First-principles data

crystal  symmetry  system  functional  remark  highest-frequency Γ mode without LO–TO splitting [cm-1]  measured
NiAs-type MgTe  P6_3/mmc, #194  +1% biaxial strain in the (0001) plane  AM05  without LO-TO splitting  303  -
chalcopyrite ZnGeP2  -  +3.38% shear strain between [100] and [001]  DFT-r2SCAN  without LO-TO splitting  396  unstrained ZnGeP2 (I-42d): highest zone-centre phonon 399 cm⁻¹ (optical phonon spectroscopy)
HfVW2  F-43m  -  DFT-PBEsol  without LO-TO splitting  234  -
SrPtWO6  P312  -  DFT-PBEsol  without LO-TO splitting  746  -
ordered Hg0.5Cd0.5S  Cm, #8  -  PET-OMat-S (machine-learned potential)  without LO-TO splitting  276  -
Rb2InSbTe4  P2/m, #10  -  DFT-r2SCAN  without LO-TO splitting  157  -
TiAuIn  F-43m  -  PET-OMAD-S (machine-learned potential)  without LO-TO splitting  201  -
intermetallic TiPt5  Cmmm, #65  on the lattice of TiRu5  DFT-PBEsol  without LO-TO splitting  274  -
intermetallic Ti2AuNi3Al2  P-4m2, #115  -  MACE-MPA-0 (machine-learned potential)  without LO-TO splitting  295  -
indium gallium nitride (In2GaN3)  P-3m1, #164  +1.5% uniaxial strain along [0001]  DFT-r2SCAN  without LO-TO splitting  576  -
intermetallic V2Mn3Al  Cmmm, #65  -0.8% uniaxial strain along [100]  DFT-r2SCAN  doubtful; without LO-TO splitting  369  -
TaNi6Ga  P4/mmm  -  DFT-PBEsol  without LO-TO splitting  276  -
RuCuAl2  Fm-3m  -  DFT (LDA)  without LO-TO splitting  331  -
yttrium hafnium boride (YHfB4)  P6/mmm, #191  -  HSE12  without LO-TO splitting  796  -
intermetallic BaIn2Ga2  I4/mmm, #139  at 6 GPa  DFT-HSE06  without LO-TO splitting  250  -
Rh2O3(II)-type In2O3  -  +1.5% uniaxial strain along [010]  r2SCAN+D4  without LO-TO splitting  620  unstrained In2O3 (cubic bixbyite, Ia-3): highest zone-centre phonon 636.2 cm⁻¹ (single crystal, 10 K, Raman spectroscopy)
Sc6SiGeC2  Fm-3m, #225  -1.6% biaxial strain in the (001) plane  DFT-r2SCAN  without LO-TO splitting  626  -
intermetallic ScRhPtAu  Pmmm, #47  -  DFT-PBEsol  without LO-TO splitting  236  -
intermetallic Ti3VIn2  P4/mmm, #123  at 10 GPa  DFT-PBEsol  without LO-TO splitting  308  -
ordered Hg0.4Zn0.6S  R3m, #160  -  Stillinger-Weber (force field)  without LO-TO splitting  454  -
NO2  P-1  -  SevenNet-l3i5+D3(BJ) (machine-learned potential)  without LO-TO splitting  1803  NO2 (Im-3): highest zone-centre phonon 1724 cm⁻¹ (Raman)
intermetallic CaVPt2Sn  I-4m2, #119  -  DFT-PBEsol  without LO-TO splitting  230  -
HgGa4Sb4Te  R3m, #160  -  DFT-PBEsol  without LO-TO splitting  216  -
TaV3CN  Cm  -  DFT-PBEsol  without LO-TO splitting  734  -